Task: estimate the PBEsol result for a Ta-on-Mo substitution (TaMo) in Sr2MoO5 [C2/m] (1 out of 4).
Answer: calculated largest gap near EF 2.812 eV and calculated electronic gap between occupied and empty levels 0.000 eV

Task: estimate the PBEsol result for an Al-on-Zn substitution (AlZn) (site 2 of 3) in ordered ZnSe0.2Te0.8 [I-4m2] (1 out of 15).
Answer: calculated largest gap near EF 1.030 eV and calculated electronic gap between occupied and empty levels 0.000 eV

Q: What does LDA give for a neutral Rb monovacancy (VRb) in RbNaO [P4/nmm] (24-atom supercell)?
A: The calculated largest gap near EF is 2.092 eV and the calculated electronic gap between occupied and empty levels is 0.000 eV.

Task: estimate the PBE0 result for a neutral Li-on-Ge antisite defect (LiGe) in wurtz-stannite Li2CdGeS4 (32-atom supercell).
Answer: calculated largest gap near EF 1.781 eV, calculated electronic gap between occupied and empty levels 1.781 eV, total magnetization of the cell 1 Bohr magnetons and maximum atom-resolved spin moment 0.236 Bohr magnetons
Experimentally, undoped Li2CdGeS4 (Pmn21) has a band gap of 3.05 eV (powder, diffuse reflectance).

Q: What does LDA give for a neutral Br-on-Ag antisite (4-fold site) in CsAgBr2Cl [I4/mmm] (30-atom cell)?
A: The calculated largest gap near EF is 1.683 eV and the calculated electronic gap between occupied and empty levels is 0.000 eV.

Q: What does HISS give for a Si-on-O substitution (SiO) (3-fold site) in m-ZrO2 (1 out of 16)?
A: The calculated largest gap near EF is 2.815 eV and the calculated electronic gap between occupied and empty levels is 2.113 eV.
Experimentally, undoped ZrO2 (P21/c) has a band gap of 5.5 eV.

Task: estimate the HSE03 result for a S-on-Te substitution (STe) (site 4 of 4) in ordered In0.625Ga0.375Te0.5Se0.5 [Pm] (1 out of 8) (remark: doubtful).
Answer: calculated largest gap near EF 0.846 eV

Task: estimate the DD-r²SCANH result for a Mn-on-Mg substitution (MnMg) (site 1 of 2) in Mg2SiO4 [P-3m1] (1 out of 12).
Answer: calculated largest gap near EF 7.848 eV, calculated electronic gap between occupied and empty levels 7.848 eV, total magnetization of the cell 5 Bohr magnetons and maximum atom-resolved spin moment 4.683 Bohr magnetons
In the lab, undoped Mg2SiO4 (Pnma) shows an optical gap of 8.4 eV (optical absorption and reflectivity).

Task: estimate the HSE06 result for Bi substituting for Zr in a sheet of HfZrS2Se2 (16.7% Bi).
Answer: calculated largest gap near EF 1.689 eV and calculated electronic gap between occupied and empty levels 0.000 eV

Q: What does HSE06 give for a N-on-O substitution (NO) (next to 3 Sc) in BaSc2O4 [Cmcm] (1 out of 24)?
A: The calculated largest gap near EF is 2.397 eV, the calculated electronic gap between occupied and empty levels is 2.397 eV, the total magnetization of the cell is 1 Bohr magnetons and the maximum atom-resolved spin moment is 0.548 Bohr magnetons.

Q: What does DSH give for CsH2N [P1]?
A: The calculated largest gap near EF is 5.192 eV and the calculated electronic gap between occupied and empty levels is 5.192 eV.

Task: estimate the HISS result for a Sc-on-In substitution (ScIn) (site 2 of 2) in ordered In0.6Ga0.4N [I-4m2] (1 out of 15).
Answer: calculated largest gap near EF 2.012 eV and calculated electronic gap between occupied and empty levels 2.012 eV

Task: estimate the HISS result for Sn substituting for Pb in PbCd2Te3 [Pmn21] (1 in 4).
Answer: calculated largest gap near EF 1.913 eV and calculated electronic gap between occupied and empty levels 1.913 eV

Q: What does HSE06 give for In2GeSiO7 [Cm]?
A: The calculated largest gap near EF is 4.289 eV and the calculated electronic gap between occupied and empty levels is 4.289 eV.

Task: estimate the HSE06 result for BaLaAuTe3 [Cmcm].
Answer: calculated largest gap near EF 1.412 eV and calculated electronic gap between occupied and empty levels 1.412 eV

Q: What does HSE06 give for a P-on-Sb substitution (PSb) (site 5 of 5) in ordered In0.125Ga0.875As0.375Sb0.625 [Pm] (1 out of 10)?
A: The calculated largest gap near EF is 0.282 eV and the calculated electronic gap between occupied and empty levels is 0.282 eV.

Task: estimate the N12 result for a P-on-Zn substitution (P_Zn) (site 1 of 2) in Zn3V2O8 [Cmce] (1 out of 6).
Answer: calculated largest gap near EF 1.988 eV and calculated electronic gap between occupied and empty levels 0.000 eV
In experiments on undoped Zn3V2O8 (Cmce), the band gap is 2.96 eV (powder, UV-vis absorption edge with integrating sphere).

Task: estimate the GW (G₀W₀@r²SCAN) result for K2SiAs2 [Ibam].
Answer: calculated largest gap near EF 2.061 eV and calculated electronic gap between occupied and empty levels 2.061 eV

Task: estimate the B3LYP result for chalcopyrite CdSnAs2 [I-42d] (remark: doubtful).
Answer: calculated largest gap near EF 0.274 eV and calculated electronic gap between occupied and empty levels 0.274 eV
In the lab, it shows a band gap of 0.26 eV (chalcopyrite, 0 K).

Q: What does B3PW91 give for a Rb-on-Cs substitution (RbCs) in CsBF4 [Pnma] (1 out of 4)?
A: The calculated largest gap near EF is 10.51 eV and the calculated electronic gap between occupied and empty levels is 10.51 eV.

Task: estimate the OFR2 result for half-Heusler NbIrGe.
Answer: calculated largest gap near EF 0.754 eV and calculated electronic gap between occupied and empty levels 0.754 eV

Task: estimate the LC-ωPBE result for Mg2AgGaSe4 [I-42m].
Answer: calculated largest gap near EF 7.216 eV and calculated electronic gap between occupied and empty levels 7.216 eV

Q: What does HSE06 give for Ge substituting for Al (next to 4 P) in Al6P5As [C222] (2.78% Ge)?
A: The calculated largest gap near EF is 2.101 eV and the calculated electronic gap between occupied and empty levels is 0.000 eV.

Task: estimate the vdW-DF2 result for an O-on-S substitution (OS) (site 3 of 3) in Cu2SiS3 [Fdd2] (1 out of 12).
Answer: calculated largest gap near EF 0.892 eV and calculated electronic gap between occupied and empty levels 0.892 eV
When undoped Cu2SiS3 (phase not stated) is measured, the band gap is 2.56 eV.